First-principles data

Compound  Space group  Theory  Result  measured
NbFeGe  Pnma  r²SCAN  shear modulus 83 GPa; Young's modulus 216 GPa  -
SrRu2O6  P-31m  r²SCAN  largest atomic moment 1.41 μB; magnetisation 0.00 T; lead of parallel spins over the best other order -207 meV per magnetic atom  ordered moment = 1.471 μB (for Ru, 20 K, neutron powder diffraction)